Simulation summary

formula  symmetry  system  experimental value  method  result
Zr2Pt3Si  R-3m  -  -  r²SCAN  net magnetic moment μ 0.19 μB/atom
monoclinic EuGaF5  P21  -  -  r²SCAN+rVV10  mean atomic volume 12.5 Å³ per atom
trigonal Cs2Mg(TeO3)2  P-3m1  -  -  r²SCAN+rVV10  mean atomic volume 19.4 Å³ per atom
monoclinic MnAs2O4  P21  double counting: following, kelvin: 600  -  PBEsol+DMFT at 600 K, paramagnetic  largest dynamically screened local magnetic moment along a single axis in the paramagnetic phase (DMFT) 4.8 μ_B; highest DMFT-calculated instantaneous local moment along the quantization axis 4.86 μ_B
orthorhombic FeWO4Br  Imm2  -  -  r²SCAN+U+rVV10  mean atomic volume 18.3 Å³ per atom
triclinic Co(OH)3  P1  -  Co(OH)3 (phase not stated): formation enthalpy -171.3 kcal/mol (298 K, precipitated)  r²SCAN+U+rVV10  enthalpy of formation -1.12 eV atom⁻¹
cubic CeCu3Ru4O12  Im-3  -  -  r²SCAN+U  mean atomic volume 10.4 Å³ per atom
tetragonal Be2SiO4  I-42d  -  -  GGA-PBE  net magnetic moment μ 0.00 μB/atom
orthorhombic EuCr2B6  Immm  -  -  GGA-PBE  calculated density 6.36 g/cc; decomposition energy (negative if stable) -9 meV per atom; energy of cohesion 5.81 eV atom⁻¹; electronic DOS g(E_F) 0.56 per eV per atom
tetragonal YOs2P2  I4/mmm  -  -  r²SCAN  calculated density 11.16 g/cc; decomposition energy (negative if stable) 85 meV per atom; energy of cohesion 6.27 eV atom⁻¹; electronic DOS g(E_F) 0.32 per eV per atom
tetragonal Mg12Ni2Pb3  I4/mmm  -  -  r²SCAN  calculated band gap 0.00 eV
rhombohedral CaNiPd3O8  R-3m  -  -  a test of r²SCAN+U's magnetic order (no splitting calculated)  average altermagnetic spin splitting (HSE06) 0.000 eV
parascandolaite (KMgF3)  -  -  shear modulus 48.86 GPa (cubic perovskite, 298 K, Hill average of single-crystal elastic constants, ultrasonic pulse)  r²SCAN  shear modulus of elasticity 51 GPa; Young's modulus E 127 GPa
tetragonal VF2  I41/amd  -  -  a study of an altermagnet's splitting in HSE06 (with r²SCAN+U's k-mesh correction)  average altermagnetic spin splitting (HSE06) 0.048 eV
hexagonal YbAuIn  P-62m  -  volume 23.06 Å³/atom (293 K, diffraction)  GGA-PBE  mean atomic volume 23.8 Å³ per atom
trigonal Tl6GeI10  P-31c  -  -  HSE06, on r²SCAN+rVV10's cells  V(dE_g/dV) from HSE06 3.91 eV; pressure derivative of the HSE06 energy gap -203.6 meV per GPa